DFT results

| Compound | Symmetry | Case | Functional | Result | expt. |
|---|---|---|---|---|---|
| orthorhombic In$_2$TeS | Ima2, no. 46 | (001) plane strained biaxially by +2.4%, remaining dimensions unchanged | r2SCAN+rVV10 | calculated E$_g$^dir 0.366 eV | - |
| cubic Sr$_2$SnPtO$_6$ | Fm-3m, no. 225 | - | rSCAN | calculated E$_g$^dir 0.373 eV | - |
| rhombohedral MgBe$_2$Zn$_2$S$_5$ | R3m, no. 160 | (10-10) plane strained biaxially by -3%, remaining dimensions unchanged | r2SCAN meta-GGA | calculated E$_g$^dir 3.676 eV | - |
| trigonal MgAl$_2$SnO$_6$ | P-3m1, no. 164 | - | r2SCANh | calculated E$_g$^dir 1.553 eV; median optical transition energy 12.14 eV | - |
| Sr2IrH5 | I4mm | - | PBE0 | calculated E$_g$^dir 1.929 eV | - |
| cubic SrHfGe$_2$O$_6$ | F-43m, no. 216 | - | PBE0 | calculated E$_g$^dir 4.517 eV | - |
| Hg$_6$TeS$_3$Se$_2$ | - | two-dimensional crystal | HSE06@PBE | calculated E$_g$^dir 0.945 eV | - |
| trigonal Hf$_3$S$_5$Te | P3m1, no. 156 | (0001) plane strained biaxially by +3.6%, remaining dimensions unchanged | HSE06+D3(BJ) | calculated E$_g$^dir 0.777 eV | - |
| In3GaS4 | Cm | +2% biaxial strain in the (100) plane, other dimensions held | HSE06+D3(BJ) | calculated E$_g$^dir 1.405 eV | - |
| tetragonal NbVO$_5$ | P4/nmm, no. 129 | uniaxial [001] strain of -1% | HSE06 hybrid DFT | calculated E$_g$^dir 3.035 eV | - |
| RbBeP | P63/mmc | - | HSE06 hybrid DFT | calculated E$_g$^dir 1.686 eV | - |
| monoclinic Mg$_2$HgZnSe$_3$S | Cm, no. 8 | - | DFT (PBEsol) | calculated E$_g$^dir 1.203 eV | - |
| MgZnO2 | Pna21 | - | DFT (PBEsol) | calculated E$_g$^dir 2.063 eV | MgZnO2 (alloy, P63mc): band gap 4.5 eV (film) |
| trigonal silicon diselenide | P-3m1, no. 164 | - | DFT-LDA | calculated E$_g$^dir 1.052 eV | - |
| NaLiV2Se3S | C2/m | - | DFT (PBEsol) | calculated E$_g$^dir 0.599 eV | - |
| tetragonal CsCaP | P4/nmm, no. 129 | - | DFT-LDA | calculated E$_g$^dir 1.543 eV | - |
| trigonal SiSn | P3m1, no. 156 | - | HSE06 hybrid DFT | calculated E$_g$^dir 0.824 eV; G$_{Hill}$ 42.80 GPa; Hill Young's modulus E$_H$ 105.1 GPa; elastic stiffness coefficient c$_{11}$ 127.2 GPa; elastic stiffness coefficient c$_{12}$ 38.77 GPa; elastic stiffness coefficient c$_{13}$ 27.24 GPa | - |
| trigonal ScInAl$_2$N$_4$ | P3m1, no. 156 | uniaxial [0001] strain of -3% | r2SCAN meta-GGA | calculated E$_g$^dir 2.309 eV | - |
| monoclinic CsUO$_3$Br | P2$_1$/m, no. 11 | - | HSE06 hybrid DFT | calculated E$_g$^dir 3.631 eV | - |
| spinel ZnGa2O4 | Fd-3m | - | HSE06 hybrid DFT | calculated E$_g$^dir 4.550 eV; hole conductivity effective mass (directional harmonic mean) 1.488 m_e | - |
| MgSc2GeN4 | I-42m | -1.5% uniaxial strain along [100] | HSE06 hybrid DFT | calculated E$_g$^dir 4.373 eV; E(ε) − E(0) 0.851 meV/atom; uniaxial stress σ (positive in tension) -1.298 GPa | - |
| RbLi2YCl6 | R-3, #148 | - | HSE06 hybrid DFT | calculated E$_g$^dir 6.921 eV | - |
| trigonal Pb$_2$CdBr$_6$ | P-31m, no. 162 | uniaxial [11-20] strain of -1.5%, laterally clamped | rev-vdW-DF2 | calculated E$_g$^dir 2.715 eV | - |
| monoclinic Bi$_6$S$_2$Te$_7$ | C2/m, no. 12 | - | HSE06 hybrid DFT | calculated E$_g$^dir 0.983 eV | - |